TM gives VCrFe (space group P4/nmm, tetragonal) (remark: doubtful) a volume of 12 A^3/atom.
rVV10 gives C$_{2}$Cl$_{4}$N$_{3}$P (space group Cmcm, orthorhombic) (4 GPa) a volume of 16 A^3/atom.
MACE-MPA-0 (machine-learned potential) predicts that LiGaGeSe$_{4}$ (space group I-4, tetragonal) has a volume of 26 A^3/atom.
DFT (r2SCAN) predicts that ZnHg$_{3}$Se$_{2}$Te$_{2}$ (space group Cmm2, orthorhombic) has a volume of 31 A^3/atom.
DFT (PBEsol) predicts that Pb$_{4}$GeSi$_{7}$ (space group P3m1, trigonal) (4 GPa) has a volume of 24 A^3/atom.
MACE-MPA-0 (machine-learned potential) predicts that beta-PbO$_{2}$ (space group P4$_{2}$/mnm, tetragonal) (+1% isotropic strain within the (110) plane) has a volume of 15 A^3/atom. Measurements on unstrained PbO2 (P42/mnm) find a volume of 13.88 Å³/atom (diffraction).
hybrid DFT (HSE06) predicts that chalcopyrite-type CuPN$_{2}$ (-1.2% isotropic strain within the (001) plane) has a volume of 9 A^3/atom.
DFT (PBEsol) predicts that W$_{3}$Pt (space group Pm-3n, cubic) (+1% isotropic strain within the (001) plane) has a volume of 16 A^3/atom.
hybrid DFT (HSE06) gives AlB2-type CrB$_{2}$ (+1% isotropic strain within the (0001) plane) (remark: doubtful) a volume of 8 A^3/atom. In experiments on unstrained CrB2 (P6/mmm), the volume is 7.82 Å³/atom (diffraction).
DFT (r2SCAN) gives Sc4Co2NiZn (space group R-3m) a volume of 16 A^3/atom.
hybrid DFT (HSE06) gives Sc5Ag4Al (space group P4/mmm) (+1.5% biaxial strain in the (100) plane) a volume of 20 A^3/atom.
PET-OMat-S (machine-learned potential) predicts that RbCo$_{2}$Se$_{2}$ (space group I4/mmm, tetragonal) has a volume of 21 A^3/atom.
DFT (PBEsol) gives Ga3PBiSb (space group P3m1) a volume of 27 A^3/atom.
r2SCAN+rVV10 gives SnC$_{2}$N$_{2}$Se$_{2}$ (space group P-1, triclinic) a volume of 21 A^3/atom.
PET-MAD-S 1.6 (machine-learned potential) gives La$_{3}$S$_{4}$ (space group Cmmm, orthorhombic) a volume of 30 A^3/atom. Measurements on La3S4 (I-43d) find a volume of 23.52 Å³/atom (diffraction).
DFT (PBEsol) predicts that Au$_{7}$Ag$_{2}$ (space group P-31m, trigonal) has a volume of 17 A^3/atom.
SevenNet-0 (machine-learned potential) predicts that MnFe$_{3}$Pd$_{3}$Ni (space group Pmm2, orthorhombic) has a volume of 13 A^3/atom.
DFT (r2SCAN) gives GaSbO$_{4}$ (space group Pnc2, orthorhombic) a volume of 11 A^3/atom.
SevenNet-l3i5 (machine-learned potential) predicts that Ba2MnTeO6 (space group P4/mmm) (P4/mmm order with 67% unlike pairs) has a volume of 15 A^3/atom. In experiments on Ba2MnTeO6 (Fm-3m), the volume is 13.91 Å³/atom (diffraction).
r2SCAN+D3(BJ) gives 4H(a)-TaSe$_{2}$ a volume of 22 A^3/atom. When TaSe2 (P63/mmc) is measured, the volume is 21.67 Å³/atom (diffraction).
DFT-LDA predicts that TaW$_{6}$ (space group C2/m, monoclinic) has a volume of 16 A^3/atom.
DFT (r2SCAN) predicts that MgSn4S5 (space group I4/m) has a volume of 24 A^3/atom.
DFT (r2SCAN) predicts that Cs$_{4}$Rb$_{4}$ZnHgBi$_{4}$ (space group C2/m, monoclinic) has a volume of 54 A^3/atom.
EAM (force field) predicts that PtCoCu6 (space group P4/mmm) (+0.8% biaxial strain in the (001) plane) has a volume of 12 A^3/atom.